SrLuMgGa2Se6F (P312), (2-1-12) surface | r²SCAN+rVV10 | ionization potential (IP): 6.23 eV
FeGeOsRu₂Si₃ (P2₁), (100) surface | r2SCAN | adsorption energy of the undissociated CH₄ molecule with the r²SCAN meta-GGA: -0.18 eV
Ga₂W (Cmcm), (010) surface | r2SCAN | surface energy: 1.49 J/m²
CuHgSiPS2 (C2221) | HSE06 | calculated minimum direct band gap: 1.85 eV | calculated band gap including spin-orbit coupling: 1.83 eV | density: 5.31 g/cm³ | decomposition energy (negative if stable): 51 meV/atom
Cs₂I₄Pd (P4/mmm), (100) surface | r²SCAN+rVV10 | surface energy: 0.18 J/m²
FNa₃O₁₂Sb₂Te₂ (Cm) | r2SCAN | formation energy: -1.59 eV/atom
N₂RbTa (Pna2₁) | HSE06 | calculated electronic band gap: 3.33 eV; vs experiment: N2RbTa (Pbca): band gap 2.5 eV (powder, diffuse reflectance)
ZrHgCd (Pnma), (001) surface | the study of adsorption in HSE06 (starting from r²SCAN's structures) | ΔE_H* (HSE06): 0.09 eV | OH adsorption energy (HSE06): 0.11 eV | difference in adsorption energy (H minus OH) at the HSE06 level: -0.02 eV
GeS₃Sc (R-3) | r2SCAN | density: 3.13 g/cm³ | decomposition energy (negative if stable): 53 meV/atom | cohesive energy: 4.58 eV/atom
Nb₂O₅ (P4₂/m) | BEEF-vdW | V/N: 13.9 Å³/atom; vs experiment: Nb2O5 (C2/c): volume 11.91 Å³/atom (diffraction)
YO(OH) (I4/m) | r2SCAN | shear modulus of elasticity: 19 GPa | elastic modulus (E): 52 GPa
Ni₅O₈ (P4₃32) | r²SCAN+U | magnetic moment: 0.31 μB/atom